Computed values

Experimentally, Pb3V2O8 (R-3m) has a volume of 16.27 Å³/atom (diffraction). r²SCAN predicts that triclinic Pb3V2O8 [#2] has a volume of 15.4 Å^3/atom.